According to GW (G0W0 from r²SCAN), C5FeO5 (C2/c) (-1% equibiaxial strain in (001)) has a calculated minimum direct band gap of 6.374 eV.
At the DD-RSH-CAM level, CsTaBr6 (C2/m) shows a calculated minimum direct band gap of 4.436 eV.
At the DFT-HSE06 level, Be2Mg3Se2Te3 (R3m) (+2% equibiaxial strain in (0001)) shows a calculated minimum direct band gap of 2.330 eV, a hole eff. mass (directional harmonic avg.) of 0.485 mₑ, an elastic strain energy of 5.481 meV atom⁻¹ and an average of the two in-plane principal stresses (tension taken as positive) of 1.645 GPa.
At the DD-PBE0 level, Pb4Ga4GeS12 (P-42_1c) (+1.2% equibiaxial strain in (001)) shows a calculated minimum direct band gap of 3.379 eV. Experimentally, unstrained Pb4Ga4GeS12 (tetragonal, P-421c) has a band gap of 2.35 eV (approximate).
According to DD-RSH-CAM, Ba3Sr2PbO6 (C2) has a calculated minimum direct band gap of 4.622 eV.
According to DFT-HSE06, LaYSn2Sb2O12 (P31m) (+2.25% biaxial strain in (0001), no Poisson relaxation) has a calculated minimum direct band gap of 3.418 eV.
According to TPSS, BiAsTe (Pnma) has a calculated minimum direct band gap of 0.309 eV.
At the M08-HX level, ordered Cs0.5K0.5CuC2 (P4/mmm) shows a calculated minimum direct band gap of 5.251 eV and a median of the energy distribution of optical transitions of 10.08 eV.
At the TASK level, SeO3 (P-421c) (at 6 GPa) shows a calculated minimum direct band gap of 3.679 eV.
At the DFT-HSE06 level, BaSnO3 (R-3) shows a calculated minimum direct band gap of 4.902 eV. As measured, BaSnO3 (cubic perovskite, Pm-3m) has a smallest direct gap of 3.1 eV (single crystal, optical transmission).
According to HSEsol, CdSnO2 (Imma) has a calculated minimum direct band gap of 1.424 eV.
According to DFT-HSE06, ordered Cs1.5Na0.5PdH2 (Amm2) has a calculated minimum direct band gap of 1.246 eV.
At the OFR2 level, Rb2SnSe2O8 (R-3m) shows a calculated minimum direct band gap of 3.434 eV.
According to revTPSS, FeBiTe (P21/c) has a calculated minimum direct band gap of 0.464 eV.
At the HSE12s level, Pb3Cl2Br4 (P-3m1) shows a calculated minimum direct band gap of 3.598 eV and a median of the energy distribution of optical transitions of 6.522 eV.
According to DFT-r2SCAN, Ba2ZnWO6 (R-3m) has a calculated minimum direct band gap of 3.456 eV.
At the DFT-HSE06 level, PbCdTe2 (C2/m) (in the PbZnTe2 lattice) shows a calculated minimum direct band gap of 1.254 eV.
According to DFT (LDA), spinel Mg2GeO4 (in the Mg2SiO4 lattice) has a calculated minimum direct band gap of 3.872 eV. Measurements on Mg2GeO4 (spinel, Fd-3m) find an optical gap of 5.1 eV (film, spectroscopic ellipsometry).
According to r²SCAN+D3(BJ), ordered Al0.25In0.75Br3 (C2) (+1.6% equibiaxial strain in (100)) has a calculated minimum direct band gap of 3.124 eV.
At the DFT-HSE06 level, AgHF2 (P6_3/mmc) (+1.6% equibiaxial strain in (0001)) shows a calculated minimum direct band gap of 3.727 eV, a hole eff. mass (directional harmonic avg.) of 4.700 mₑ, an elastic strain energy of 0.781 meV atom⁻¹ and an average of the two in-plane principal stresses (tension taken as positive) of 0.537 GPa.
At the N12 level, CaAl2P2 (R-3m) (remark: doubtful: the gap is so narrow that the bands may be crossed or inverted) shows a calculated minimum direct band gap of 1.572 eV.
According to DFT-HSE06, Rb8AgAuBr6 (Immm) (in the Cs8AgAuBr6 lattice) has a calculated minimum direct band gap of 2.618 eV.
At the DFT-PBEsol level, KSrAs (P4/nmm) (on the lattice of KSrSb) shows a calculated minimum direct band gap of 0.600 eV.
According to DFT-r2SCAN, Pb3STeSe (C2/m) has a calculated minimum direct band gap of 0.758 eV.
According to HSE06+D3, PtSeS (P2/m) (P2/m-type order, 58% pairs of dissimilar atoms) has a calculated minimum direct band gap of 1.482 eV and a ΔE relative to the P2/m ordered structure (67% unlike pairs) of 1.974 meV atom⁻¹.
According to DFT-HSE06, LiNbO3-type ZnTiO3 (R3c) (+0.75% shear strain between [0001] and [1-100]) has a calculated minimum direct band gap of 4.633 eV, an elastic strain energy of 0.119 meV atom⁻¹ and a σ_shear of 0.518 GPa. Experimentally, unstrained ZnTiO3 (R-3) has a band gap of 3.06 eV.
According to DFT-HSE06, ordered BeHg0.5Zn0.5Te0.5Se1.5 (Cm) (+1.6% equibiaxial strain in (001)) has a calculated minimum direct band gap of 1.384 eV.
At the DFT (LDA) level, CaZnOTe (P6_3mc) shows a calculated minimum direct band gap of 1.386 eV.
At the mBJ level, Sr2AuAsO6 (C2/m) (+0.75% biaxial strain in the (010) plane) shows a calculated minimum direct band gap of 2.539 eV.
According to SCAN, Na2PtS2 (Immm) has a calculated minimum direct band gap of 1.889 eV.
According to DFT-HSE06, ScTaN2O (P4mm) (at p = 10 GPa) has a calculated minimum direct band gap of 2.312 eV, a stiffness matrix element C11 of 311.1 GPa, a stiffness matrix element C12 of 112.6 GPa, a stiffness matrix element C13 of 129.6 GPa, a stiffness matrix element C33 of 124.5 GPa and a stiffness matrix element C44 of -45.25 GPa.
According to DFT-PBEsol, NaCdBr3 (R-3) has a calculated minimum direct band gap of 2.969 eV.